{"compound": "Hg2SO4", "space_group": "P2/c", "method": "revPBE", "ΔE_f [eV per atom]": -0.79, "lab value": "formation enthalpy = -743.1 kJ/mol (monoclinic, 298 K)"}
{"compound": "fluorite CeO2", "method": "r²SCAN+D3", "ΔE_f [eV per atom]": -3.74, "lab value": "formation enthalpy = -1088.7 kJ/mol (cerianite, 298.15 K)"}
{"compound": "Cs3Bi2I6Cl3", "space_group": "P-3m1, trigonal", "method": "BLYP", "remark": "it relaxed far from the starting structure", "ΔE_f [eV per atom]": -1.17}
{"compound": "NaSc(SeO3)2", "space_group": "Pnma", "method": "revPBE", "ΔE_f [eV per atom]": -1.59}
{"compound": "orthorhombic Ba2SiO4", "method": "PBE", "ΔE_f [eV per atom]": -2.98, "lab value": "formation enthalpy = -3.383 eV/atom (298 K)"}
{"compound": "scheelite-type EuWO4", "method": "B3LYP", "ΔE_f [eV per atom]": -2.87}
{"compound": "α′-Ga2S3", "space_group": "Cc, monoclinic", "method": "r²SCAN+D4", "ΔE_f [eV per atom]": -0.82, "lab value": "formation enthalpy = -516.3 kJ/mol (298 K)"}
{"compound": "BaMgF4", "space_group": "Cmc21, orthorhombic", "method": "optB88-vdW", "ΔE_f [eV per atom]": -3.97}
{"compound": "Ba2YGaTe5", "space_group": "Cmc21, orthorhombic", "method": "r²SCAN+D4", "ΔE_f [eV per atom]": -1.55}
{"compound": "K2Au2SnS4", "space_group": "P-1", "method": "r²SCAN0", "ΔE_f [eV per atom]": -0.85}
{"compound": "Ti2Ag", "space_group": "I4/mmm, tetragonal", "method": "PET-OMATPES (a learned potential that was trained on r²SCAN), at its own relaxed structure and not DFT's", "ΔE_f [eV per atom]": -0.07, "lab value": "formation enthalpy = -6.901 kJ/mol (powder, direct synthesis calorimetry)"}
{"compound": "BiCu3S3", "space_group": "P212121, orthorhombic", "method": "HSEsol", "ΔE_f [eV per atom]": -0.34, "lab value": "formation enthalpy = -209.9 kJ/mol (powder, 298 K, EMF with solid electrolyte)"}
{"compound": "cubic Laves phase YFe2", "method": "BEEF-vdW, with its ensemble's spread", "ΔE_f [eV per atom]": -0.08}
{"compound": "Pd2ZrSn", "space_group": "Fm-3m", "method": "r²SCAN+D4", "ΔE_f [eV per atom]": -0.77}
{"compound": "cubic spinel Ge3N4", "method": "r²SCANh", "ΔE_f [eV per atom]": -0.06, "lab value": "Ge3N4 (phase not stated): formation enthalpy = -15.1 kcal/mol (298 K)"}
{"compound": "YGa", "space_group": "Cmcm, orthorhombic", "method": "vdW-DF3-opt2", "ΔE_f [eV per atom]": -0.70, "lab value": "formation enthalpy = -140 kJ/mol (powder, high-temperature direct synthesis calorimetry)"}
{"compound": "Be2SiO4", "space_group": "R-3", "method": "vdW-DF3-opt2", "ΔE_f [eV per atom]": -2.96, "lab value": "formation enthalpy = -2149.3 kJ/mol (298.15 K)"}
{"compound": "SrHI3O9", "space_group": "P21/c", "method": "PBE", "ΔE_f [eV per atom]": -0.86}
{"compound": "SmScO3", "space_group": "Pnma", "method": "r²SCAN+rVV10", "ΔE_f [eV per atom]": -3.89}
{"compound": "AgInTe2", "space_group": "I-42d, tetragonal", "method": "r²SCAN+D3", "ΔE_f [eV per atom]": -0.34, "lab value": "formation enthalpy = -115 kJ/mol (at 298 K, by electromotive force measurements)"}
{"compound": "marcasite-type RuP2", "method": "revPBE", "ΔE_f [eV per atom]": -0.59}
{"compound": "K2Mg(CO3)2", "space_group": "R-3m, rhombohedral", "method": "rVV10", "ΔE_f [eV per atom]": -2.04}
{"compound": "chalcopyrite LiGaTe2", "method": "r2SCAN", "ΔE_f [eV per atom]": -0.75}
{"compound": "antifluorite Rb2O", "space_group": "Fm-3m", "method": "optB88-vdW", "ΔE_f [eV per atom]": -1.17, "lab value": "formation enthalpy = -78.9 kcal/mol (marked doubtful in source)"}